DFT results

r²SCAN run on TaRuSi [Pnma] finished: atomic volume = 14.6 A^3/atom
PET-OMat-S (machine-learned potential) run on CoPTe [P213] finished: atomic volume = 16.6 A^3/atom
PET-OMAD-S (machine-learned potential) run on HfTa5Ag2 [P-4m2] finished: atomic volume = 17.7 A^3/atom
GGA-PBEsol run on fcc La finished: atomic volume = 33.7 A^3/atom [experiment: volume 37.13 Å³/atom (diffraction)]
PET-OMAD-S (machine-learned potential) run on Li4Sc3InTe8 [C2/m] finished: atomic volume = 25.1 A^3/atom
HSE06+D3 run on AuGaS2 [Ibam] finished: atomic volume = 22.2 A^3/atom
PET-OMat-S (machine-learned potential) run on MnGa2O4 [C2/m] (remark: not the ground state) finished: atomic volume = 11.3 A^3/atom
MACE-MPA-0 (machine-learned potential) run on BaSr2Al2SnO9 [P-3m1] finished: atomic volume = 12.5 A^3/atom
MACE-MPA-0 (machine-learned potential) run on CsRbOsO4 [I-4] finished: atomic volume = 27.8 A^3/atom
SevenNet-0 (machine-learned potential) run on Ba3LaIn4 [P4/mmm] (remark: doubtful: it relaxed to a cell whose proportions differ from the given one's by over 8%) finished: atomic volume = 36.7 A^3/atom
PET-OMAD-S+D3(BJ) (machine-learned potential) run on In2Te5 [Cmc21] finished: atomic volume = 30.7 A^3/atom [experiment: In2Te5 (C2/c): volume 35.19 Å³/atom (diffraction)]
GGA-PBEsol run on PtSn2 [P21/c] finished: atomic volume = 22.8 A^3/atom [experiment: PtSn2 (Fm-3m): volume 22.19 Å³/atom (diffraction)]
r²SCAN run on Ge2Sb2SeTe4 [Cm] finished: atomic volume = 30.7 A^3/atom
PET-MAD-S 1.6 (machine-learned potential) run on Hf3Ti3GeSi2 [P-62m] finished: atomic volume = 17.4 A^3/atom
GGA-PBEsol run on MgZnGe4O10 [C2] finished: atomic volume = 11.4 A^3/atom
PET-OMAD-S+D3(BJ) (machine-learned potential) run on CaMn2O8 [P-3m1] finished: atomic volume = 14.1 A^3/atom